First-principles data

| formula | space group | system | theory | remark | result | observed |
|---|---|---|---|---|---|---|
| BiRbS₂ | R3m | - | GW (G0W0 from HSE06) | - | calculated smallest direct gap 2.738 eV | - |
| RbBrCl₂ | R3̄m | - | DFT-PBEsol | - | calculated smallest direct gap 2.596 eV | - |
| Ba2N2Te | C2/m | - | HISS | doubtful | calculated smallest direct gap 0.600 eV | - |
| Ga3AlB3N7 | R3m | at 8 GPa | DFT-HSE06 | - | calculated smallest direct gap 4.884 eV | - |
| Mg2HfZrN4 | P2/m | +1.2% biaxial strain in the (010) plane | DFT-HSE06 | - | calculated smallest direct gap 2.080 eV | - |
| YKCs₂Cl₆ | Fm3̄m | on the lattice of Cs2KScCl6 | RS-DDH | - | calculated smallest direct gap 8.477 eV | - |
| Hf₂CdCaO₆ | Imm2 | - | DFT-HSE06 | - | calculated smallest direct gap 4.521 eV; hole mass (harmonic mean over directions) 1.639 m_e | - |
| HfZrN2O | I4mm | - | DFT-r2SCAN | - | calculated smallest direct gap 2.511 eV | - |
| B7P2As3Sb2 | R3m | - | DFT-PBEsol | - | calculated smallest direct gap 1.301 eV | - |
| CdMg₅O₆ | P2/m | - | DFT-PBEsol | - | calculated smallest direct gap 2.938 eV | - |
| ZnTlAlS4 | I-4 | - | HISS | - | calculated smallest direct gap 2.815 eV | - |
| In5AlAs3P3 | P3m1 | - | HSEsol | - | calculated smallest direct gap 0.936 eV | - |
| GaAl6As7 | I-4m2 | - | HSEsol | - | calculated smallest direct gap 2.020 eV | - |
| AlBN₂ | R3m | at 3 GPa | M06-SX | - | calculated smallest direct gap 5.537 eV | - |
| Zn₂Cd₂CaTe₅ | R3m | +0.75% uniaxial strain along [0001] | DFT-HSE06 | - | calculated smallest direct gap 1.552 eV; energy relative to the unstrained cell 0.351 meV/atom; uniaxial stress, positive in tension 0.439 GPa | - |
| ZnMg₅O₆ | R32 | - | LDA (VWN) | - | calculated smallest direct gap 2.810 eV | - |
| K4IBrCl2F4 | Amm2 | -4.5% biaxial strain in the (001) plane | DFT-PBEsol | - | calculated smallest direct gap 1.943 eV | - |
| K₄FrBr₅ | Immm | +3.6% uniaxial strain along [010] | HSEsol | - | calculated smallest direct gap 5.125 eV | - |
| delafossite InAgO₂ | R3̄m | -0.8% biaxial strain in the (11-20) plane | M08-SO | - | calculated smallest direct gap 5.502 eV | unstrained InAgO2 (3-layer polytype, R-3m): smallest direct gap = 3.0 eV (powder, diffuse reflectance) |
| BeHg3TeS3 | R3m | -1.6% uniaxial strain along [1-100] | DD-r²SCANH | - | calculated smallest direct gap 1.316 eV | - |
| Y₃Cu₃SeS₅ | P31m | - | DFT-HSE06 | - | calculated smallest direct gap 1.641 eV | - |
| TlMgRbF₄ | I4mm | on the lattice of KMgTlF4 | DFT (LDA) | - | calculated smallest direct gap 3.903 eV | - |
| ZrCs₂Cl₆ | P3̄m1 | +0.5% uniaxial strain along [1-100] | DFT-HSE06 | - | calculated smallest direct gap 5.074 eV; energy relative to the unstrained cell 0.046 meV/atom; uniaxial stress, positive in tension 0.088 GPa | ZrCs2Cl6 (Fm-3m): optical gap = 4.77 eV (nanostructure, UV-visible absorption onset) |
| HfGa₂MgO₆ | R3 | +2.4% uniaxial strain along [11-20] | DFT-HSE06 | - | calculated smallest direct gap 5.340 eV | - |